Simulation summary

When ZnMgO2 (alloy, P63mc) is measured, the band gap is 4.5 eV (film). Calculations on ZnMgO2 (Cm, #8) (under uniaxial strain of -3% in the [100] direction) with PBE0 yield a computed direct band gap of 4.338 eV.
Calculations on an atomically thin sheet of ZnGe2O3 with LDA yield a computed direct band gap of 2.173 eV.
Calculations on Sc2Ge2Te5 (P-3m1, #164) with HSE06 yield a computed direct band gap of 1.151 eV.
As measured, NbNaO3 (Pbcm) has a smallest direct gap of 4.45 eV (295 K, spectroscopic ellipsometry). With GW (G₀W₀@PBE), we obtain for NbNaO3 (R3m, #160) a computed direct band gap of 4.899 eV.
Calculations on BiCdBaF (P4/nmm, #129) (under uniaxial strain of +1% in the [001] direction) with PBE yield a computed direct band gap of 0.242 eV.
Calculations on Zr3HfS8 (P-4m2, #115) with GW (G₀W₀@PBE) yield a computed direct band gap of 1.504 eV.
Calculations on ZrHfO4 (P-4m2, #115) ((001) plane strained biaxially by -2%) with r2SCAN+rVV10 yield a computed direct band gap of 5.059 eV.
With r2SCAN, we obtain for Ge2N2O (Cc, #9) (under uniaxial strain of -0.5% in the [010] direction) a computed direct band gap of 3.244 eV.
With HSE06+D3(BJ)-ATM, we obtain for TiSiO4 (C2, #5) a computed direct band gap of 5.713 eV.
In experiments on SnO (P4/nmm), the smallest direct gap is 2.27 eV. Calculations on SnO (Pmn2_1, #31) with HSE06@PBE yield a computed direct band gap of 2.550 eV.
In experiments on MoWSe4 (alloy, P63/mmc), the smallest direct gap is 1.6 eV (80 K, reflectance). With GW (G₀W₀@PBE), we obtain for MoWSe4 (P-6m2, #187) (remark: doubtful: the result may have an error that comes from the set-up or the analysis) a computed direct band gap of 1.333 eV.
With r2SCAN+rVV10, we obtain for MoWSe3Te (Imm2, #44) a computed direct band gap of 0.902 eV.